Simulation summary

Formula & Space group & Case & Theory & Result & measured \\
\hline
ordered W0.5Mo0.5SSe & Cm, no. 8 & two-dimensional crystal, 2-layer stack & vdW-DF & computed min. direct gap 1.491 eV & W0.5Mo0.5SSe (alloy, P63/mmc): optical gap = 1.74 eV (nanostructure, UV-Vis absorbance) \\
Zn5SSe4 & Cm & neutral Zn interstitial, 30-atom cell & PBE & maximum host-atom displacement 0.163 Å & - \\